Computed values

compound & space group & system & functional & remark & result & experiment \\
\hline
Al2 Ga1 N3 & Immm & +2% biaxial strain in the (001) plane & GW (G₀W₀@PBE) & - & calculated min. direct gap 3.862 eV & Al2 Ga1 N3 (alloy, P63mc): band gap 4.87 eV (film, optical transmittance and reflectance) \\
Mg1 O8 Ta2 Ti1 & P2 & - & GGA-PBEsol & - & polycrystalline shear wave velocity 3.367 km s⁻¹; Θ_D (elastic) 504.9 K & - \\
Mg2AgSn2 & I41/amd & +0.75% biaxial strain in the (100) plane & GGA-PBEsol & - & atomic volume 23.3 Å3/atom & - \\
Ca1 Cd1 F2 I2 & R-3m & - & PET-MAD-S 1.6+D3(BJ) (machine-learned potential) & without LO-TO splitting & maximum zone-center phonon frequency (no LO-TO splitting) 419 cm⁻¹ & - \\